Compound & Symmetry & System & Functional & Remark & Calculated lowest direct bandgap [eV] & measured \\
\hline
ordered In0.5Al0.5N & I-42d & - & PBE0@PBE & - & 3.113 & In0.5Al0.5N (alloy, wurtzite, P63mc): optical gap = 2.56 eV (film, sputtered on sapphire, degenerate n-type 10^20-10^21 cm-3, Burstein-Moss shifted) \\
ZnS & P6_3/mmc & lattice parameters set to NiS values & WC & - & 2.636 & unstrained ZnS (β, F-43m): band gap = 3.54 eV (300 K) \\
Ba4Nb2O9 & P63/m & - & PBE0 & - & 5.948 & - \\
alpha-CdSO4 & - & uniaxial strain ∥ [001]: -3% & PBE0@PBE & - & 5.931 & - \\
Li8HfO6 & R-3 & - & HSE06@PBE & - & 7.433 & - \\
ordered Sn0.25Ge0.75Te & Cm & -1% biaxial strain parallel to (001) & MS2 & - & 0.547 & - \\
AlB3N4 & Pm & +2% [100] uniaxial strain, lateral dimensions fixed & HSE06@PBE & - & 5.035 & - \\
cubic LaAlO3 & Pm-3m & - & DFT (r2SCAN) & - & 4.117 & LaAlO3 (perovskite, R-3c): band gap = 5.6 eV \\
SnO2 & P6_222 & - & DFT (r2SCAN) & - & 2.646 & SnO2 (P42/mnm): band gap = 3.6 eV (300 K, optical) \\
ordered HfS1.5Se0.5 & P3m1 & +3% biaxial strain parallel to (0001) & GW (G0W0 from PBE) & - & 2.450 & - \\
ordered W0.25Mo0.75S2 & Imm2 & - & DFT (r2SCAN) & - & 1.666 & - \\
rutile TiO2 & - & at 3 GPa & DFT-LDA & - & 1.784 & TiO2 (rutile, P42/mnm) at ambient pressure: smallest direct gap = 3.2 eV \\
ordered Ga0.5In0.5P & P3m1 & - & HSE03 & - & 1.308 & Ga0.5In0.5P (alloy, F-43m): band gap = 1.9 eV (295 K) \\
B20 RuSi & - & - & hybrid DFT (HSE06) & doubtful: the step to a band edge, which was taken from another method's bands, may not hold here & 0.715 & band gap = 0.26 eV (electrical transport) \\
ordered GeS0.25Se0.75 & Pmm2 & - & rev-vdW-DF2 & - & 0.695 & - \\
PbTiO3 & R3m & +2% uniaxial strain along [0001] & PBEsol0 & - & 4.255 & - \\
Bi2Sb2S3Te3 & Cm & - & PBE+D3(BJ) & doubtful: the gap is so narrow that the bands may be crossed or inverted & 0.096 & - \\
LiF & Fm-3m & - & hybrid DFT (HSE06) & - & 11.01 & band gap = 13.7 eV (rock salt, mostly low-temperature values) \\
W4SeS7 & R3m & -0.5% biaxial strain in the (0001) plane & DFT-LDA & - & 1.558 & - \\
NaScF4 & P-6 & +1% biaxial strain parallel to (11-20) & DFT-LDA & - & 5.923 & - \\
chalcopyrite ZnGeP2 & I-42d & - & WC & - & 1.245 & smallest direct gap = 2.39 eV (300 K, reflectance spectra) \\
zinc-blende AlP & - & +1% biaxial strain parallel to (111) & HSE06@PBE & - & 3.911 & unstrained AlP (cubic, F-43m): smallest direct gap = 3.6 eV (4.2 K, at Γ point) \\
La2PbHfO6 & R-3 & - & r2SCAN0 & - & 4.607 & - \\
Zr2GeSiO8 & I-4 & uniaxial strain ∥ [100]: -1.6% & HSE06@PBE & - & 6.271 & - \\